{"compound": "trigonal HgZnSeTe", "space_group": "P3m1", "method": "PET-MAD-S 1.6 (machine-learned potential)", "volume [Å³/atom]": 29.0}
{"compound": "AlB2N3", "space_group": "P-6m2", "method": "PBE+D3(BJ)", "volume [Å³/atom]": 10.7}
{"compound": "cubic KHgI3", "space_group": "Pm-3m", "method": "PBEsol", "volume [Å³/atom]": 41.0, "observed": "KHgI3 (Pna21): volume 46.80 Å³/atom (diffraction)"}
{"compound": "rhombohedral Sc4AlN5", "space_group": "R-3m", "system": "+2.4% uniaxial strain along [0001]", "method": "PBEsol", "volume [Å³/atom]": 10.8}
{"compound": "La2CoCuSb4", "space_group": "P-4m2", "system": "+1.5% biaxial strain in the (001) plane", "method": "MACE-MPA-0 (machine-learned potential)", "volume [Å³/atom]": 25.4}
{"compound": "CdI2-type FeBr2", "space_group": "P-3m1", "system": "-0.5% uniaxial strain along [11-20]", "method": "rev-vdW-DF2", "volume [Å³/atom]": 24.2, "observed": "unstrained FeBr2 (P-3m1): volume 25.63 Å³/atom (293 K, diffraction)"}
{"compound": "tetragonal SrHfO3", "system": "+1.5% biaxial strain in the (001) plane", "method": "PBE", "volume [Å³/atom]": 14.2}
{"compound": "In2GaAlSe6", "space_group": "Cm", "method": "LDA", "volume [Å³/atom]": 23.5}
{"compound": "orthorhombic ZnCuOS", "space_group": "Pmmm", "method": "PBE", "volume [Å³/atom]": 14.8}
{"compound": "LaFeSc2O6", "space_group": "I-42m", "method": "PBEsol", "remark": "not the ground state", "volume [Å³/atom]": 12.0}
{"compound": "SnSi7", "space_group": "Pmm2", "method": "PET-OMAD-S (machine-learned potential)", "volume [Å³/atom]": 21.5}
{"compound": "Fe3CoNi8", "space_group": "Pmmm", "method": "MACE-MPA-0 (machine-learned potential)", "volume [Å³/atom]": 11.2}
{"compound": "cubic SrHfSe3", "space_group": "Pm-3m", "method": "LAK", "volume [Å³/atom]": 28.7}
{"compound": "In2VCS", "space_group": "P-6m2", "method": "LDA", "remark": "doubtful", "volume [Å³/atom]": 18.0}
{"compound": "rhombohedral KNbO3", "system": "+0.5% uniaxial strain along [11-20]", "method": "PBE", "volume [Å³/atom]": 13.4, "observed": "unstrained KNbO3 (P4mm): volume 12.98 Å³/atom (diffraction)"}
{"compound": "tetragonal HfZr3O8", "space_group": "P-4m2", "method": "revPBE", "volume [Å³/atom]": 11.8}
{"compound": "LiAgH2O2", "space_group": "Pma2", "system": "at 6 GPa", "method": "PBEsol", "volume [Å³/atom]": 8.0}
{"compound": "W2Mo2Se7Te", "space_group": "Pm", "system": "+2% biaxial strain in the (001) plane", "method": "GFN1-xTB (tight binding)", "volume [Å³/atom]": 20.0}
{"compound": "monoclinic Al8Te2Se5S", "space_group": "Pm", "method": "PBE+D3(BJ)", "volume [Å³/atom]": 25.8}
{"compound": "YTaO4", "space_group": "P21", "system": "+0.8% biaxial strain in the (001) plane", "method": "PBE", "volume [Å³/atom]": 12.3, "observed": "unstrained YTaO4 (P2/c): volume 12.25 Å³/atom (diffraction)"}
{"compound": "rhombohedral Hf4WC5", "space_group": "R-3m", "system": "+2.4% uniaxial strain along [0001]", "method": "PBEsol", "volume [Å³/atom]": 11.9}
{"compound": "rhombohedral Er3Co13Al2", "space_group": "R-3m", "method": "PBE", "volume [Å³/atom]": 13.7}
{"compound": "orthorhombic SbB3N4", "space_group": "Imm2", "method": "rVV10", "volume [Å³/atom]": 13.8}
{"compound": "tetragonal AuAg2AsO4", "space_group": "I-42m", "method": "SevenNet-l3i5 (machine-learned potential)", "volume [Å³/atom]": 15.4}